palladium gallium oxide PdGa2O3 (#166) by DFT-r2SCAN => energy of formation -1.50 eV/atom
FeSc3O6 (C2) by r2SCAN+U => volume 11.5 Å³/atom
lithium manganese rhodium oxide Li2MnRh2O5 (#156) by r2SCAN+U => largest atomic moment 3.87 μB, magnetisation 0.00 T, lead of parallel spins over the best other order -203 meV per magnetic atom
sederholmite (nickel monoselenide) by r2SCAN linear response => Curie-Weiss temperature by linear response -571 K, magnon speed by linear response 112.7 km/s, mean-field Néel temperature by linear response 729 K
yttrium copper oxide Y2Cu9O12 (#131) by r2SCAN+U => density 6.13 g/cm³
Ti6Mn23 (Fm-3m), double counting: fixed, bands: pbesol, kelvin: 600 by PBEsol+DMFT at 600 K with a fixed double counting, paramagnetic => paramagnet's gap by DMFT 0.0 eV, paramagnet's largest lasting local moment along one axis by DMFT 2.60 μB, largest instantaneous local moment along one axis by DMFT 3.11 μB
strontium nickel oxide Sr4NiO5 (#83) by r2SCAN+U => energy of formation -2.64 eV/atom
chalcopyrite zinc tin diarsenide (#122) by DFT-HSE06 => calculated least direct gap 0.76 eV; vs experiment: band gap 0.7 eV (polycrystal, thermal gap from Arrhenius slope of high-temperature conductivity)
magnesium aluminium oxide (#82) by DD-r2SCANH => excess of the least direct gap over the band gap by DD-r2SCANH 0.31 eV
Th2BC (#63) by DFT-r2SCAN => net moment 0.00 μB/atom
andalusite (Al2SiO5), (110) facet by DFT-r2SCAN => ionization energy 7.75 eV
orthorhombic BiSbSe3 (#62) by r2SCAN+rVV10 => calculated band gap 1.07 eV
La2MgGeO6 (#146), (02-21) facet by r2SCAN+U => surface energy 1.45 J/m2
tantalum silicide TaSi (#8) by DFT-r2SCAN => density 11.33 g/cm³, energy above competing phases 105 meV/atom, cohesive energy 6.79 eV/atom, states at Fermi level 0.41 per eV per atom
silver zinc ruthenium oxide Ag2ZnRuO4 (#12) by DFT-r2SCAN => largest atomic moment 1.14 μB, magnetisation 0.00 T, lead of parallel spins over the best other order -5 meV per magnetic atom
Mn2SnGe (Pmmn) by DFT-r2SCAN => density 6.82 g/cm³, energy above competing phases 75 meV/atom, cohesive energy 3.46 eV/atom, states at Fermi level 0.31 per eV per atom